Compound	Symmetry	Case	measured	Method	Remark	E<sub>vac</sub> − E<sub>F</sub> [eV]
Ir(111) with Ti in a quarter of its top layer	-	-	-	r2SCAN+rVV10	the added element's arrangement is assumed	5.39
orthorhombic Rh<sub>2</sub>Si	Pnma, orthorhombic	(101) surface plane, outer planes as cut: Si/Rh/Rh/Rh at depths of 0.0/0.2/0.5/0.7 Å, number 2 by rising energy of 2 such terminations, which differ deeper down, axes: 5.5 × 3.9 × 7.4 Å	-	optB88-vdW//rev-vdW-DF2	not checked against measurements	5.09
WAl5	P6322	(10-10) surface, outer planes as cut: Al4/Al3W/Al3W/Al4 at depths of 0.0/1.4/2.8/4.2 Å	-	r2SCAN+rVV10//rev-vdW-DF2	not checked against measurements	3.88
Ni-doped Co(0001) with 0.25 ML Ni substituted in the surface layer	-	-	-	r2SCAN+rVV10	the added element's arrangement is assumed	5.04
NiSi<sub>2</sub>	-	(113) surface plane, fluorite structure, unreconstructed, terrace ending in a whole Si-Ni-Si layer, vicinal to (111), second lowest-energy edge termination in PBEsol at midway chemical potentials, whose least coordinated atom is Si with 5 neighbours, with 1 more Si atom per period than the crystal and its terraces would have	-	RPBE on rescaled PBEsol geometries	not checked against measurements	4.65
cubic Rh	Fm-3m, cubic	(111) surface plane	work function = 5.46 eV (single crystal, (111) face, recommended value from a review of measurements)	rev-vdW-DF2	not checked against measurements	5.42
tetragonal Al<sub>3</sub>Ti	I4/mmm, tetragonal	(110) surface plane, outer planes as cut: Al2/AlTi/Al2/AlTi at depths of 0.0/1.4/2.7/4.1 Å, axes: 3.8 × 3.8 × 8.6 Å	-	RPBE//rev-vdW-DF2	not checked against measurements	4.08
cubic Cu	Fm-3m, cubic	(331) surface plane, unreconstructed, vicinal to (111)	Cu (Fm-3m): work function = 4.4 eV (solid, thermionic emission)	DFT-PBEsol	not checked against measurements	4.54
cubic Ta	Im-3m, cubic	(6 5 -1) face, unreconstructed, vicinal to (110)	-	DFT-PBEsol	not checked against measurements	4.54
TiN(111), with a full layer of NH in the places of the next N	-	-	-	r2SCAN+rVV10	an idealized termination	2.51
cubic Al	Fm-3m, cubic	(557) surface plane, unreconstructed, vicinal to (111)	Al (Fm-3m): work function = 4.1 eV (gate electrode metal)	r2SCAN+rVV10 on rescaled PBEsol geometries	not checked against measurements	4.22
IrSi	Pnma	(201) surface, outer planes as cut: Si/Ir/IrSi/IrSi at depths of 0.0/0.4/0.6/1.6 Å, axes: 5.6 × 3.3 × 6.3 Å	IrSi (Pnma): work function = 5.08 eV (photoemission in UHV)	optB88-vdW//rev-vdW-DF2	not checked against measurements	4.99
monoclinic CuAl	C2/m, monoclinic	(111) surface plane, outer planes as cut: Cu/Al/Al/Cu2 at depths of 0.0/0.7/0.8/1.1 Å, axes: 12.1 × 4.1 × 6.9 Å	-	optB88-vdW//rev-vdW-DF2	not checked against measurements	4.58
Ru	P63/mmc	(01-16) surface, unreconstructed, vicinal to (0001)	Ru (hcp, P63/mmc): work function = 4.71 eV (298 K)	r2SCAN+rVV10 on rescaled PBEsol geometries	not checked against measurements	4.71
Pt2Si	I4/mmm	(211) surface, outer planes as cut: Pt/Si/Pt/Pt at depths of 0.0/0.4/0.8/1.7 Å, axes: 4.0 × 4.0 × 6.0 Å	Pt2Si (I4/mmm): work function = 5.6 eV (approximate mid-value of reported values)	rev-vdW-DF2	not checked against measurements	5.10
WSi2	I4/mmm	(102) surface, outer planes as cut: Si/W/Si/Si at depths of 0.0/0.4/0.8/1.2 Å, axes: 3.2 × 3.2 × 7.9 Å	WSi2 (I4/mmm): work function = 4.62 eV	rev-vdW-DF2	not checked against measurements	4.86